DFT results

| Crystal | Space group | Method | V/N [Å³ per atom] | experiment |
|---|---|---|---|---|
| tetragonal GaNi2SbZr2 | I-42d, no. 122 | DFT-PBEsol | 17.6 | - |
| tetragonal AlCuZn2 | I4/mmm, no. 139 | r²SCAN+D4 | 13.5 | - |
| monoclinic Ag3Au2Ni4 | C2/m, no. 12 | EAM (force field) | 14.6 | - |
| monoclinic CoPt | P2_1/m, no. 11 | DFT-PBEsol | 12.9 | CoPt (P4/mmm): volume 13.34 Å³/atom (diffraction) |
| rhombohedral AuBa2P | R-3m, no. 166 | DFT (r2SCAN) | 36.8 | - |
| monoclinic Cd2K2SSeTe | Cm, no. 8 | OFR2 | 30.5 | - |
| trigonal Sr2NH (strontium nitride hydride) | P-3m1, no. 164 | hybrid DFT (HSE06) | 19.7 | - |
| wurtzstannite Cu2GeHgS4 | - | DFT-PBEsol | 19.4 | Cu2GeHgS4 (I-42m): volume 19.84 Å³/atom (diffraction) |